tetragonal MoGeSi (I4mm, tetragonal), +1% biaxial strain parallel to (001) by GGA-PBE → elastic strain energy 3.615 meV atom⁻¹, avg. in-plane stress (+ = tension) 3.983 GPa
orthorhombic TaNb₃As₂Bi₂ (Pmm2, orthorhombic) by SevenNet-l3i5 (machine-learned potential) (remark: doubtful: it relaxed to a cell whose proportions differ from the given one's by over 8%) → mean atomic volume 20.6 Å3/atom
cubic sodium oxide Na₂O (Pn3̄m, cubic) by optB88-vdW → mean atomic volume 21.2 Å3/atom [experiment: Na2O (Fm-3m): volume 14.25 Å³/atom (diffraction)]
trigonal rubidium zirconium fluoride Rb₂ZrF₆ (P3̄m1, trigonal) by SCAN → theoretical band gap E_g 7.50 eV